DFT results

* rhombohedral ZnGeN2 (space group R3m, No. 160): PBE+D3 volume 12 Å³ per atom; vs experimental value: ZnGeN2 (Pna21): volume 11.40 Å³/atom (diffraction)
* trigonal HfMoN2 (space group P-3m1, No. 164), P-3m1 ordered phase, 8% dissimilar pairs: r2SCAN formation energy -1.0 eV per atom
* rhombohedral Ag3Cu2NiSn2 (space group R3m, No. 160): PBE (remark: doubtful: it includes the strain energy of another functional's geometry) formation energy 0.1 eV per atom
* tetragonal In6ScBN8 (space group P-42m, No. 111): LDA electron effective mass 0.17 electron masses
* cubic Y6InGaC2 (space group Fm-3m, No. 225): PBEsol formation energy -0.6 eV per atom
* trigonal ScInN2 (space group P3m1, No. 156), biaxially strained by +3.6% in the (0001) plane: GW (G0W0@PBE) calculated smallest direct gap 1.546 eV
* NaMgHCl2 (space group P2/m): PBEsol formation energy -1.3 eV per atom
* rock-salt SnSe (space group Fm-3m), +1.5% uniaxial strain along [001]: PBE calculated band gap 0.0 eV; vs experimental value: unstrained SnSe (Pnma): band gap 0.9 eV (approximate)